DFT results

PBEsol gives bismuth telluride (Bi2Te3) (space group R-3c) a volume of 37 A^3/atom. Experimentally, Bi2Te3 (R-3m) has a volume of 33.87 Å³/atom (diffraction). LDA predicts that In5AlP6 (space group P3m1) has a volume of 24 A^3/atom. r2SCAN predicts that Y2Ni2Te (space group P-6m2) (+1% biaxial strain in the (0001) plane) has a volume of 22 A^3/atom. PBEsol predicts that PbGe2Te3 (space group Cm) (under biaxial strain of -1% in the (001) plane) has a volume of 29 A^3/atom. r²SCAN+SOC predicts that SnPtBaSi2 (space group I4mm) has a volume of 22 A^3/atom. r²SCAN-L gives Ca2GeSi (space group Amm2) a volume of 24 A^3/atom. r²SCAN+rVV10 predicts that TlF (space group P4/nmm) has a volume of 20 A^3/atom. In the lab, it shows a volume of 21.91 Å³/atom (diffraction). r2SCAN gives ZnPb3S3Te (space group R3m) a volume of 29 A^3/atom. PBEsol predicts that Au3FrS2 (space group P-3m1) has a volume of 29 A^3/atom. PET-OMAD-S (machine-learned potential) predicts that SnMgPb3Te5 (space group R3m) has a volume of 31 A^3/atom. LDA predicts that Os3Ti2Zr (space group P-3m1) has a volume of 15 A^3/atom. PBEsol predicts that AlSc2YN4 (space group Cmmm) (under biaxial strain of +3.6% in the (010) plane) has a volume of 12 A^3/atom.